Computed values

According to DFT (PBEsol), ordered Hf0.25Zr0.75S2 (P1) has a length of lattice vector a of 6.005 Å, a unit-cell edge length b of 6.082 Å and a cell parameter along the c axis of 6.362 Å. According to DFT (PBEsol), the (110) surface of TaNiSi (F-43m) (9.9 Å film) has an average nearest-neighbor distance ⟨d_NN⟩ of 2.374 Å, a slab thickness between the outermost nuclei of 8.163 Å and a smallest interatomic separation of 2.296 Å. At the DFT (PBE) level, the (11-20) facet of ordered Ge0.25Si0.75 (P3m1) (7.8 Å film, hydrogen-capped) shows a z_max − z_min of the non-H nuclei in the slab of 5.862 Å and a smallest separation between two non-hydrogen atoms of 2.358 Å. At the r2SCAN+rVV10 level, a thin (001)-oriented layer of HfNi4As2 (about 8 Å thick (on the ordered crystal's own axes), with Co for the outermost Ni) (remark: doubtful) shows a work function φ of 4.55 eV. When bulk AlP (zincblende, F-43m) is measured, the smallest direct gap is 3.62 eV (298 K). According to HSE06@PBE, the (110) facet of zinc-blende aluminum monophosphide (F-43m) (15.6 Å film) has a computed direct band gap of 2.457 eV. At the SevenNet-0+D3(BJ) (machine-learned potential) level, the (100) surface of BPS4 (I-4) (5.3 Å film) shows a surface energy per unit area of 0.54 J/m^2. At the hybrid DFT (HSE06) level, a freestanding sheet of Pb3BrCl5 (remark: doubtful: it includes the strain energy of another functional's geometry) shows an E_mix (reference: PbBr2 and PbCl2 sheets of the same type) of 0.319 meV per atom. According to HSE06+D3(BJ), the (110) facet of zinc-blende tin monocarbide (8.9 Å film, hydrogen-capped) has a computed VBM–CBM gap of 2.56 eV. According to SevenNet-l3i5 (machine-learned potential), In4Al4P4SbAs3 (Cm) has a polycrystalline longitudinal sound velocity of 4.831 km/s, a polycrystalline transverse sound velocity of 2.689 km/s and a θ_D from the mean sound velocity of 302.1 K. At the PBE0@PBE level, a thin (11-20)-oriented layer of InN (indium mononitride) (about 7 Å thick, with Ga for the outermost In) shows a computed VBM–CBM gap of 2.44 eV. At the DFT (PBEsol) level, Ga3PAs2 (Imm2) shows a V/N of 21.8 A^3/atom. At the hybrid DFT (HSE06) level, the (100) surface of ScIn2N3 (Cmc21) (16.0 Å film) shows an ionization potential of 6.11 eV. At the DFT (PBEsol) level, TaSiC2 (P3m1) shows a DOS within ~0.4 eV of E_F of 0.288 states/eV per atom. At the DFT (PBE) level, MgPbF4 (P4/mmm) shows a m_h* (harmonic average over directions) of 1.911 m_e. As measured, CuInSe2 (chalcopyrite, I-42d) has a band gap of 1.05 eV (p-type). At the B3LYP level, CuInSe2 (copper indium selenide) (P-4m2) shows a computed largest eigenvalue gap in the neighborhood of the Fermi level of 0.937 eV and a computed E_LUMO − E_HOMO of 0.937 eV. According to DFT-LDA, a neutral W-site vacancy in NbW2Mo (C2/m) (32-atom cell) has a DOS within ~0.4 eV of E_F of 0.611 states/eV per atom. According to DFT (PBEsol), the (010) facet of TiSi (titanium monosilicide) (Cmmm) (4.1 Å film) has a work function φ of 3.68 eV. According to DFT (r2SCAN), the (110) facet of MgAgAs-type LuAuSn (7.1 Å film) has a work function φ of 4.31 eV. At the HSE06@PBE level, the (100) facet of InGa2N3 (Cmc21) (14.9 Å film) shows a computed direct band gap of 2.283 eV. As measured, Li2AgIn (F-43m) has a volume of 17.74 Å³/atom (diffraction). At the SevenNet-l3i5 (machine-learned potential) level, Li2AgIn (F-43m) shows a V/N of 18.1 A^3/atom. According to WC, Ti2Rh3Co3 (P-4m2) (remark: doubtful: it includes the strain energy of another functional's geometry) has a formation energy per atom of -0.43 eV/atom. At the rev-vdW-DF2 level, the (110) facet of GaSnTe2 (P4/mmm) (12.2 Å film) shows a work function φ of 4.72 eV. According to MACE-MPA-0 (machine-learned potential), the (111) facet of L12 TiNi3 (4.1 Å film) has a surface energy per unit area of 1.76 J/m^2. According to PBE+D3(BJ), LiAg2Cd (P4/mmm) has a DOS within ~0.2 eV of E_F of 0.301 states/eV per atom and a ⟨v_F⟩ of 10.49 10⁵ m/s. According to MACE-MPA-0 (machine-learned potential), a Bi-for-Cd substitution in Lu2CdS4 (I41/amd) (1 in 4) has an energy of substitution of 1.48 eV. According to PBEsol+D3(BJ), a freestanding sheet of Sb2SeTe2 (R3m) (1 layer) (remark: doubtful) has an electron affinity (EA) of 4.14 eV. At the DFT (r2SCAN) level, SnGe2Te3 (Cm) shows a computed direct band gap of 0.464 eV. According to DFT (PBEsol), the (100) facet of ordered Mg0.4Zn0.6Te (Imm2) (8.8 Å film) has an ionization potential of 5.46 eV. According to DFT (PBE), the (010) facet of AuAlS3 (Cc) (16.9 Å film) (remark: doubtful: it includes the strain energy of another functional's geometry) has a surface energy per unit area of 0.26 J/m^2. Experiment gives NiSi (Pnma) a work function of 4.84 eV. At the AM05 level, the (010) facet of NiSi (nickel monosilicide) (Pmmn) (8.2 Å film) shows a work function φ of 4.61 eV. According to PET-MAD-S 1.6 (machine-learned potential), TiMoAlC (P-3m1) has a VRH shear modulus G of 110.2 GPa, a Young's modulus (Voigt–Reuss–Hill average) of 264.9 GPa, a stiffness matrix element C11 of 280.5 GPa, a stiffness matrix element C12 of 69.41 GPa, a stiffness matrix element C13 of 90.76 GPa and a stiffness matrix element C33 of 269.8 GPa. At the hybrid DFT (HSE06) level, Sr substituting for La (next to 4 F and 3 N) in La2Y2N3F3 (Pm) (12.5% Sr) shows a computed largest eigenvalue gap in the neighborhood of the Fermi level of 1.902 eV and a computed E_LUMO − E_HOMO of 0.000 eV.